First-principles data

Task: estimate the r2SCAN result for orthorhombic Pd5Ni3Se [Amm2, no. 38].
Answer: E_form -0.03 eV per atom

Q: What does r2SCAN+U+rVV10 give for orthorhombic CoLaGeO5 [Pbam, no. 55] (no spin)?
A: The E_form is -2.34 eV per atom.

Q: What does r2SCAN+rVV10 give for MnP-type RhSb (no spin)?
A: The E_form is -0.52 eV per atom.

Q: What does r2SCAN give for NaTaNb2N4 [Pmma]?
A: The E_form is -1.20 eV per atom.

Task: estimate the r2SCAN+rVV10 result for MgAuScSiS4 [P1].
Answer: E_form -1.27 eV per atom

Task: estimate the r2SCAN result for orthorhombic AlSr2SbO5 [Pbcm, no. 57].
Answer: E_form -2.67 eV per atom

Task: estimate the r2SCANh result for cubic silver metaantimonate [F-43m, no. 216].
Answer: E_form -1.16 eV per atom

Task: estimate the r2SCAN+rVV10 result for Rh2OS2 [Ibca].
Answer: E_form -0.52 eV per atom

Task: estimate the r2SCAN+rVV10 result for monoclinic Y4O5 [P2, no. 3].
Answer: E_form -3.58 eV per atom

Task: estimate the r2SCAN+rVV10 result for monoclinic VScAsSe2 [P21/m, no. 11].
Answer: E_form -1.28 eV per atom

Task: estimate the r2SCAN result for triclinic Zr2Cu2O5 [P-1, no. 2].
Answer: E_form -2.59 eV per atom

Task: estimate the r2SCAN result for cubic Cu6PbO8 [Fm-3m, no. 225].
Answer: E_form -0.80 eV per atom

Q: What does r2SCAN+U give for Sr2MnMoO6 [P21/c]?
A: The E_form is -2.65 eV per atom.

Q: What does r2SCAN give for monoclinic AlAuSi2 [Pm, no. 6]?
A: The E_form is -0.16 eV per atom.

Q: What does r2SCANh give for rhombohedral indium sesquiselenide [R3m, no. 160]?
A: The E_form is -0.72 eV per atom.
Experiment gives In2Se3 (R3m) a formation enthalpy of -275.8 kJ/mol, or -0.5717 eV/atom (recommended value from an assessment of experiments).

Task: estimate the r2SCAN result for hexagonal Ir2Os4B5 [P63/mmc, no. 194].
Answer: E_form -0.22 eV per atom

Q: What does r2SCAN+rVV10 give for orthorhombic HfAsTe [Immm, no. 71]?
A: The E_form is -0.93 eV per atom.

Q: What does r2SCAN give for Rb4WS5 [P21/m]?
A: The E_form is -1.15 eV per atom.

Q: What does r2SCAN give for cubic dimagnesium silicate [Fd-3m, no. 227]?
A: The E_form is -3.02 eV per atom.
Experiment gives Mg2SiO4 (Fd-3m) a formation enthalpy of -512 kcal/mol (spinel, 298 K).

Q: What does r2SCAN give for monoclinic ZrAu2PtO5 [Pm, no. 6]?
A: The E_form is -1.39 eV per atom.

Task: estimate the r2SCAN+rVV10 result for triclinic IrP2O5 [P1, no. 1].
Answer: E_form -1.68 eV per atom

Q: What does r2SCAN give for monoclinic GaYTeO6 [Pc, no. 7]?
A: The E_form is -2.07 eV per atom.

Q: What does r2SCAN+rVV10 give for monoclinic Bi2Be3P4 [P2, no. 3]?
A: The E_form is -0.19 eV per atom.

Q: What does r2SCAN+rVV10 give for triclinic BiGeRuO7 [P1, no. 1]?
A: The E_form is -1.30 eV per atom.